With DFT-LDA, we obtain for SnBi4S7 (P-3m1) (+2.4% strain applied along the [11-20] axis) a calculated min. direct gap of 0.491 eV.
With r²SCAN+SOC, we obtain for ZnCuIr4Sn4 (C2/m) a N(E) within ~0.4 eV of EF of 0.447 states/eV per atom.
With DSH, we obtain for Zn3SeTe2 (Cc) a calculated band gap Eg of 2.67 eV.
Calculations on ordered CdI1.5Cl1.5 (C2) with HSE06 hybrid DFT (remark: doubtful: the cell and its end members may not have kept one structure) yield an enthalpy of mixing ΔH_mix from the C2 end members CdI3 and CdCl3 of -47.89 meV atom⁻¹.
With MACE-MPA-0 (machine-learned potential), we obtain for Al4HfTiO10 (Amm2) (remark: without LO-TO splitting) a highest optical phonon frequency at Γ of 841 cm-1.
Calculations on Sb4SSe3Te2 (R3m) with PBEsol+D3(BJ) yield a calculated min. direct gap of 0.320 eV.
Calculations on VNi2Zn (P4/mmm) with r2SCAN meta-GGA yield a resistivity ρ at 300 K of 12.8 uOhm cm.
Calculations on Cu2Se (Pn-3m) with r²SCAN0 yield an atomic volume of 23.5 Å^3/atom. As measured, Cu2Se (F-43m) has a volume of 16.60 Å³/atom (diffraction).
Calculations on SrPtBi2 (Cmmm) with HISS (remark: without LO-TO splitting) yield a highest optical phonon frequency at Γ of 158 cm-1.
With HSE06 hybrid DFT, we obtain for NbMoAl (Imma) a calculated band gap Eg of 0.00 eV.
Calculations on Sn2P2Te5 (P-3m1) with r²SCAN+rVV10 yield a softest optical mode frequency at q = 0 (negative if unstable) of -101.8 cm-1.
With DFT-LDA, we obtain for Zr2Mo (P-3m1) a N(E) within ~0.2 eV of EF of 1.260 states/eV per atom.
With r2SCAN meta-GGA, we obtain for Ni2Ge (P63/mmc) (+1% biaxial strain in the (11-20) plane) a softest optical mode frequency at q = 0 (negative if unstable) of 95.55 cm-1.
Calculations on Cd5Al3 (P4/mmm) (on the lattice of Ag5Al3) with DFT-LDA yield a N(E) within ~0.2 eV of EF of 0.376 states/eV per atom.
With PET-OMat-S (machine-learned potential), we obtain for VMoSi2Ge2 (Cm) a K0 of 161 GPa.
Calculations on ZrTiGe2O8 (Immm) with DFT-LDA (remark: doubtful: it includes the strain energy of another functional's geometry) yield an enthalpy of mixing ΔH_mix from the Cmmm end members TiGeO4 and ZrGeO4 of 6.299 meV atom⁻¹.
Calculations on Ta2WSiC4 (P3m1) with DFT (PBEsol) yield an E_f of 0.19 eV per atom.
With HSE12, we obtain for Sc2GaAlN4 (P4/mmm) (under an applied pressure of 4.5 GPa) a calculated band gap Eg of 2.10 eV.
Calculations on Zr2NbVN4 (Pmm2) with r2SCAN meta-GGA yield a N(E) within ~0.2 eV of EF of 0.533 states/eV per atom.
Calculations on In3AlGaSb5 (Cm) with PET-MAD-S 1.6+D3(BJ) (machine-learned potential) yield a G_Hill of 23.04 GPa, an E_VRH of 59.31 GPa, a frequency of the highest optical mode at Γ in the computed cell of 306.1 cm-1, an enthalpy of mixing ΔH_mix from the Cm end members In3Ga2Sb5 and In3Al2Sb5 of 0.562 meV atom⁻¹, a Poisson's ratio (Voigt–Reuss–Hill average) of 0.287 and an empirical-model Hv of 3.479 GPa.
With r2SCAN meta-GGA, we obtain for NiAs-type ScTe (+1.5% strain applied along the [11-20] axis) a softest optical mode frequency at q = 0 (negative if unstable) of 118.5 cm-1.
With HLE17, we obtain for SrPbSe2 (R-3m) a hole effective mass mh* harmonically averaged over directions of 0.465 m0.
With r2SCAN meta-GGA, we obtain for CsRbWF6 (P3m1) (remark: without LO-TO splitting) a highest optical phonon frequency at Γ of 602 cm-1.
Calculations on Nb2SnS6 (P-3m1) with r²SCAN+rVV10 yield a calculated band gap Eg of 0.00 eV.